Calculated properties

According to vdW-DF-cx, Ta-site Nb (NbTa) (site 1 of 3) in a sheet of Ta5S8 (1 out of 10) has a work function of 5.9 eV.
According to DFT (r2SCAN), a neutral Zn-on-Bi antisite in AgZnBi (space group C2/m) (24-atom cell, from the pure elements) (remark: doubtful: it includes the strain energy of another functional's geometry) has a defect formation energy of 0.2 eV.
According to mBEEF, rhombohedral FrKI2 (space group R-3m, #166) has a calculated band gap of 4.5 eV.
At the DFT (PBEsol) level, hexagonal Sc3Ru2IrAl3 (space group P-62m, #189) (remark: without LO-TO splitting) shows a top optical phonon of 361 cm⁻¹.
At the SOGGA level, C-site Ge (GeC) in Ti2AlC MAX phase (space group P6_3/mmc, #194) (1 out of 8) shows a density of states within about 0.4 eV of the Fermi level of 0.438 states/eV per atom.
According to DFT (r2SCAN), anti-B-sesquioxide-type Mg3N2 (space group C2/m, #12) has a lattice constant a of 13.24 Å, a lattice constant b of 3.284 Å and a lattice constant c of 8.076 Å.
At the DFT (PBEsol) level, neutral Cr on the Au site (CrAu) (site 2 of 3) in tetragonal CrAu3 (space group I4/mmm, #139) (simulation box of 32 atoms) shows a density of states within about 0.4 eV of the Fermi level of 0.387 states/eV per atom, a spin polarisation near the Fermi level of 3.35 %, a net spin moment of the cell of 4.329 μB and a largest spin moment on one atom of 3.698 μB.
According to HISS, monoclinic In2SSe2 (space group C2/m, #12) has a mean electron mass of 0.17 electron masses.
According to hybrid DFT (HSE06), kesterite Cu2ZnGeS4 has a calculated widest gap near the Fermi level of 1.961 eV and a calculated gap between filled and empty levels of 1.961 eV. Measurements on it find a band gap of 2.11 eV (10 K, optical transmission).
At the r²SCAN-L level, Zr substituting for Al in PdAl2 (space group Fm-3m) (1 in 16) shows a density of states within about 0.4 eV of the Fermi level of 0.446 states/eV per atom.
At the DFT (PBEsol) level, the (100) surface of NaH3ZnO3 (space group P42bc) (10.7 Å film) shows an electron affinity of 2.8 eV.
According to DFT (r2SCAN), orthorhombic Y3Ag2PdSi2Ge (space group Amm2, #38) has a mean distance from Pd to its 12 nearest neighbours of 3.014 Å.
At the optB88-vdW level, Ga2GeS (space group I-42d) (remark: doubtful: the gap is so narrow that the bands may be inverted) shows a mean electron mass of 0.02 electron masses.
At the DFT (r2SCAN) level, the (110) facet of orthorhombic AuAg4Sn (space group Amm2, #38) (7.7 Å thick film) shows a mean distance to the nearest neighbour of 2.828 Å, a distance between the film's outermost nuclei of 6.146 Å and a shortest distance between two atoms of 2.816 Å.
According to HISS, the (100) surface of NaNpCO5 (space group Pmn21) (9.7 Å film) has a calculated band gap of 1.9 eV.
According to DFT-LDA, Pb substituting for Ge in PdTi2Ge2 (space group P4/mbm) (25% Pb) has a density of states within about 0.4 eV of the Fermi level of 0.830 states/eV per atom.
At the hybrid DFT (HSE06) level, the (10-10) surface of Ca3AuSn3Ge2 (space group P-62m) (13.0 Å film) shows a density of states within about 0.2 eV of the Fermi level of 0.269 states/eV per atom.
At the DFT (r2SCAN) level, Ge-site Pd (PdGe) in tetragonal GeS2 (space group I-42d, #122) (1 out of 10) shows a lattice constant a of 5.775 Å, a lattice constant c of 8.734 Å, a mean distance from the doped site to its 4 nearest neighbours of 2.286 Å and a change in volume per atom of 0.184 %.
At the DFT (r2SCAN) level, neutral Ti on the Hf site (TiHf) in orthorhombic HfTiSe4 (space group Imma, #74) (24-atom supercell, referenced to the pure elements) shows a defect formation energy of 0.8 eV.
At the DFT (PBEsol) level, hexagonal SrAgBi (space group P6_3mc, #186) shows an energy of formation of -0.6 eV per atom.
According to hybrid DFT (HSE06), Sb-site Te (TeSb) (next to 1 Al and 3 In) in rhombohedral InAlAsSb (space group R3m, #160) (1 out of 8) has a calculated widest gap near the Fermi level of 0.659 eV and a calculated gap between filled and empty levels of 0.000 eV.
At the AM05 level, Rh-site Ag (AgRh) in tetragonal ScRhPtSn (space group I-4m2, #119) (1 out of 8) (remark: doubtful: it includes the strain energy of another functional's geometry) shows a substitution energy of 1.3 eV.
According to DFT (PBEsol), Ir3PtB8 (space group Fmm2) has an energy of formation of 0.0 eV per atom.
At the DFT (r2SCAN) level, Ru-site Al (AlRu) in orthorhombic RuB2 (space group Pmmn, #59) (1 out of 8) shows a density of states within about 0.4 eV of the Fermi level of 0.254 states/eV per atom.
At the HISS level, the (110) facet of cubic TaCoNiAl (space group F-43m, #216) (8.3 Å thick film) (remark: doubtful: it includes the strain energy of another functional's geometry) shows a surface energy of 2.2 J/m².
At the MACE-MPA-0 (machine-learned potential) level, Si-site Sn (SnSi) (site 7 of 11) in monoclinic Si11C3 (space group Cm, #8) (1 out of 33) shows a substitution energy of 0.9 eV.
At the GAM level, cubic URe3O12 (space group Im-3m, #229) shows an energy of formation of -1.5 eV per atom.
At the DFT (PBEsol) level, the (100) surface of BaFeRhAs2 (space group I-4m2) (6.0 Å film) shows a surface energy of 1.2 J/m².
According to hybrid DFT (HSE06), orthorhombic Ag7Cu3 (space group Amm2, #38) (remark: doubtful: it includes the strain energy of another functional's geometry) has an energy of formation of 0.1 eV per atom.
According to v2-sregTM, a neutral Pt-on-Sn antisite in Pt5AlSn (space group P4/mmm) (28-atom cell) has a density of states within about 0.4 eV of the Fermi level of 0.640 states/eV per atom.
At the MACE-MPA-0 (machine-learned potential) level, Sc-site Ti (TiSc) (next to 10 Cu and 8 Ni) in orthorhombic Sc2Ni5Cu5 (space group Pmmm, #47) (1 out of 4) shows a substitution energy of 1.2 eV.
According to hybrid DFT (HSE06), a film with its surfaces parallel to the (0001) planes of Pd3Cu (thickness ~9 Å, Mn replacing the outermost Cu atoms) has a net moment of 0.8 μB per atom.